Simulation summary

DFT (PBEsol) predicts that Mg3ZnO4 (space group Cmmm) has an atomic volume of 9.4 Å^3/atom. DFT (PBE) predicts that TaWN₂ (space group P3m1) (+0.8% (0001) biaxial strain) has an atomic volume of 12.7 Å^3/atom. DFT (PBEsol) predicts that YIn₂GaN₄ (space group I4/mmm) has an atomic volume of 12.4 Å^3/atom. PET-OMat-S (machine-learned potential) predicts that SiO₂ (space group Cc) (uniaxial strain ε = +2% along [010]) has an atomic volume of 16.1 Å^3/atom. In the lab, unstrained SiO2 (Cc) shows a volume of 14.74 Å³/atom (diffraction).